* Te$_{6}$TiVZr [#8]: r2SCAN+D3(BJ) (remark: not the ground state) ⟨d⟩ from the Te site to its 3 NNs 2.801 Å
* UIr2Si2 [I4/mmm]: rVV10 density of states within about 0.4 eV of the Fermi energy 0.965 states/eV per atom, largest on-site spin moment 1.841 μ_B [expt.: UIr2Si2 (P4/nmm): ordered moment = 0.1 μB (for U, neutron diffraction)]
* Ni$_{3}$W [#123]: r²SCAN mean atomic volume 12 Å^3/atom
* Br$_{3}$Cu [#166]: GFN1-xTB (tight binding) mean atomic volume 26 Å^3/atom